r2SCAN+U predicts that Mn2Ge3O8 (space group C2/m) has a shear modulus of 57 GPa and a modulus of elasticity of 153 GPa. r2SCAN gives zirconium aluminum carbide (Zr4AlC2) (space group Cmcm) a shear modulus of 100.1 GPa and a modulus of elasticity of 246 GPa. r2SCAN+U predicts that paramelaconite (Cu4O3) has a shear modulus of 21 GPa and a modulus of elasticity of 61 GPa. r2SCAN gives zirconium iron germanide (ZrFe3Ge2) (space group P63/mmc) a shear modulus of 59 GPa and a modulus of elasticity of 155 GPa. r2SCAN predicts that sodium gold oxide (NaAu3O4) (space group P21/c) has a shear modulus of 26 GPa and a modulus of elasticity of 71 GPa. r2SCAN predicts that lithium tin selenide (Li2Sn2Se3) (space group C2/c) has a shear modulus of 14 GPa and a modulus of elasticity of 32 GPa. r2SCAN+rVV10 gives hexagonal lanthanum oxide (space group P-3m1) a shear modulus of 46 GPa and a modulus of elasticity of 122 GPa. PBEsol predicts that copper titanium telluride (Cu2TiTe3) (space group C2/m) has a shear modulus of 30 GPa and a modulus of elasticity of 75 GPa. r2SCAN gives melilite-type Ba2ZnGe2O7 a shear modulus of 36 GPa and a modulus of elasticity of 94 GPa. r2SCAN gives intermetallic La2IrCu (space group P21/m) a shear modulus of 16 GPa and a modulus of elasticity of 45 GPa. r2SCAN predicts that rhodium tin arsenide (Rh4Sn3As) (space group R3) has a shear modulus of 42 GPa and a modulus of elasticity of 110 GPa. r2SCAN gives hafnium zirconium nitride (Hf3Zr5N8) (space group R-3m) a shear modulus of 161 GPa and a modulus of elasticity of 403 GPa. r2SCAN gives Zr3Be2B4 (space group P-62m) a shear modulus of 189 GPa and a modulus of elasticity of 428 GPa. r2SCAN gives InNb3O9 (space group Cc) a shear modulus of 63 GPa and a modulus of elasticity of 161 GPa. r2SCAN predicts that Sc2SnP (space group P63/mmc) has a shear modulus of 50 GPa and a modulus of elasticity of 124 GPa. r2SCAN gives Sr2GeO4 (space group P-3m1) a shear modulus of 34 GPa and a modulus of elasticity of 88 GPa. r2SCAN+D4 gives CdAs2 (cadmium diarsenide) (space group P-3m1) a shear modulus of 22 GPa and a modulus of elasticity of 59 GPa. r2SCAN predicts that intermetallic WPd12 (space group Im-3) has a shear modulus of 52 GPa and a modulus of elasticity of 142 GPa. r2SCAN predicts that intermetallic Y3Ru2Ga9 (space group Immm) has a shear modulus of 72 GPa and a modulus of elasticity of 178 GPa. r2SCAN predicts that Sc2S (space group R-3m) has a shear modulus of 35 GPa and a modulus of elasticity of 91 GPa. r2SCAN gives sodium yttrium tungsten oxide (NaYW2O8) (space group I-4) a shear modulus of 36 GPa and a modulus of elasticity of 95 GPa. r2SCAN gives Sc3P2Te (space group P63/mmc) a shear modulus of 63 GPa and a modulus of elasticity of 153 GPa. r2SCAN+rVV10 predicts that Mg3HgTe4 (space group I-42m) has a shear modulus of 13 GPa and a modulus of elasticity of 35 GPa. r2SCAN+U gives Ni2CrO2(BO3) (space group Pbam) a shear modulus of 93 GPa and a modulus of elasticity of 242 GPa. r2SCAN+rVV10 predicts that SnGeS3 (space group P21/c) has a shear modulus of 16 GPa and a modulus of elasticity of 37 GPa. r2SCAN+U predicts that NiNb2Te2O10 (space group P-1) has a shear modulus of 55 GPa and a modulus of elasticity of 131 GPa. r2SCAN+rVV10 predicts that platinum gallium antimonide (Pt2GaSb) (space group P-6m2) has a shear modulus of 47 GPa and a modulus of elasticity of 129 GPa. r2SCAN+rVV10 gives Ta2TeSe2 (space group P21/m) a shear modulus of 48 GPa and a modulus of elasticity of 120 GPa. r2SCAN+U gives W2O5 (tungsten pentoxide) (space group P2/m) a shear modulus of 80 GPa and a modulus of elasticity of 214 GPa. r2SCAN+rVV10 gives intermetallic Ba3Sn2 (space group P43212) a shear modulus of 17 GPa and a modulus of elasticity of 43 GPa. r2SCAN predicts that tin iridium oxide (SnIrO4) (space group Cmmm) has a shear modulus of 91 GPa and a modulus of elasticity of 241 GPa. r2SCAN+rVV10 predicts that SnGe3Te4 (space group R3m) has a shear modulus of 24 GPa and a modulus of elasticity of 59 GPa. Measurements on SnGe3Te4 (alloy, R3m) find a shear modulus of 16.5 GPa (resonant ultrasound spectroscopy at room temperature) and a Young's modulus of 42.9 GPa (resonant ultrasound spectroscopy at room temperature).